DFT results

r²SCAN predicts that SnHf2O5 (#29) has a bulk modulus B of 81 GPa.
As measured, AlCuSe2 (I-42d) has a volume of 21.54 Å³/atom (diffraction). r2SCAN+rVV10 gives chalcopyrite AlCuSe2 (#122) a V/N of 21.4 Å^3/atom.
r²SCAN gives a (01-12)-oriented Ta2MgSrBa2O9 surface (#164) (remark: may be polar) a surface energy γ of 1.73 J/m2.
r2SCAN+rVV10 predicts that Cd3AsI3 (Cmc21) has a V/N of 36.8 Å^3/atom.
r²SCAN predicts that Pd2Ag2O7 (#47) has a V/N of 13.9 Å^3/atom.
r²SCAN gives Ag2BaGeSeS3 (#8) a total magnetic moment per atom of 0.00 μB/atom.
r2SCAN+rVV10 gives a neutral Ag vacancy in BaAgP (P63/mmc) (Ag-rich) a ΔEf of 0.26 eV.
r²SCAN gives a (3-11)-oriented Lu8O11 surface (#2) a surface energy γ of 1.09 J/m2.
HSE gives Zn8Hg7EuSe8S8 (#160) a theoretical bandgap of 0.47 eV.
r²SCAN gives CuNa2As (#63) a total magnetic moment per atom of 0.00 μB/atom.
GGA-PBEsol predicts that K3Pt3Si2Bi (P-62m) has a bulk modulus B of 68 GPa.
r²SCAN predicts that WTiSiO7 (#4) has a total magnetic moment per atom of 0.00 μB/atom.
derived from a search for surface states (r2SCAN) predicts that Al4Ge3O12 (#10) (remark: may differ on a face or cut of like energy) has a surface-to-bulk band gap ratio (semilocal DFT) of 80 %.
r²SCAN predicts that Nb2Th2C3 (#12) has a theoretical bandgap of 0.00 eV.
HSE gives TiTl2O5 (#62) a total magnetic moment per atom of 0.00 μB/atom.
HSE predicts that Al3CaBO7 (#2) has a total magnetic moment per atom of 0.00 μB/atom.
r²SCAN gives Cr2Ti3Ge3 (#193) a maximum magnetic moment on an individual atom of 2.58 Bohr magnetons, a μ_0M_s of 0.00 T, an absolute DOS spin polarization at EF of 0.00 % and an E(lowest non-FM order) − E(FM) of -210 meV per magnetic atom.
HSE gives Zn3BeSe4 (P-43m) a theoretical smallest valence-to-conduction band separation at the same k-point of 3.05 eV.
Measurements on WB4 (hexagonal hP10, P63/mmc) find a bulk modulus of 262.5 GPa (single crystal, 295 K, single-crystal X-ray diffraction under pressure to 54 GPa). r2SCAN+rVV10 gives WB4 (#166) a bulk modulus B of 307 GPa.
RPBE gives a (110)-oriented In3ZnPd2Rh2 surface (#224) a RPBE-calculated hydrogen adsorption energy ΔE_H* of -0.23 eV.
r²SCAN gives NiCoAs2 (#51) a V/N of 13.8 Å^3/atom.
r²SCAN predicts that RbNi14Cu7Zn5Te2 (P4mm) has a bulk modulus B of 91 GPa.
r2SCANh gives Al6GaIn8AgO24 (#156) a ΔEf of -2.24 eV per atom.
r²SCAN predicts that a (101)-oriented SnLu2S4 surface (#62) has a r2SCAN molecular adsorption energy of H2 of -0.26 eV.
Measurements on BaNb2O6 (C2221) find a band gap of 3.84 eV (powder, diffuse reflectance). HSE predicts that BaNb2O6 (Pmma) has a theoretical bandgap of 3.31 eV.
When CdGeO3 (C2/c) is measured, the volume is 12.98 Å³/atom (diffraction). HSE predicts that CdGeO3 ilmenite (R-3) has a V/N of 11.3 Å^3/atom.
the study of doping limits (r2SCAN, against HSE06's band edges) predicts that HfBa4O6 (#167) has an n-type pinning energy below the CBM of 0.56 eV.
r2SCAN+rVV10 predicts that MgCa3Sb2N6 (#12) has a bulk modulus B of 153 GPa.
r²SCAN gives Mn3ZnGa4 (P4/mmm) a mass density of 7.37 g/cm3, an energy above the convex hull of competing phases of 29 meV/atom, an atomization energy per atom of 2.97 eV per atom and a D(EF) of 0.35 per eV per atom.
r2SCAN+rVV10 predicts that HfGe8Si3Se24 (P1) has a shear modulus of 13 GPa and a Young's modulus of 33 GPa.
r²SCAN predicts that a (0001)-oriented ordered CuSiAsSe0.25S0.75 surface (#160) (remark: may be polar) has a surface energy γ of 0.42 J/m2.
r²SCAN gives TaCuGa2 (P4/mmm) a ΔEf of -0.20 eV per atom.